DFT results

| Crystal | Space group | Theory | Atomic volume [Å³/atom] | observed |
|---|---|---|---|---|
| orthorhombic DyFeAl4 | Pmma, #51 | DFT (r2SCAN) | 17.1 | - |
| hexagonal Ti$_4$GaN$_3$ | P6$_3$/mmc | DFT (r2SCAN) | 11.2 | - |
| monoclinic Li$_3$FeB$_2$O$_6$ | P2$_1$/c | r2SCAN+U | 9.1 | - |
| orthorhombic SnPd$_3$Sc | Cmcm | DFT (r2SCAN) | 16.9 | - |
| double perovskite RuLa$_2$NaO$_6$ | - | DFT (r2SCAN) | 13.3 | volume = 13.24 Å³/atom (diffraction) |
| pyrochlore yttrium hafnate | - | DFT (r2SCAN) | 13.0 | - |
| Sr(SCN)2 | C2/c | DFT (r2SCAN) | 19.2 | volume = 19.12 Å³/atom (diffraction) |
| cubic SnTi$_3$ | Pm$\bar{3}$m | DFT (r2SCAN) | 18.4 | - |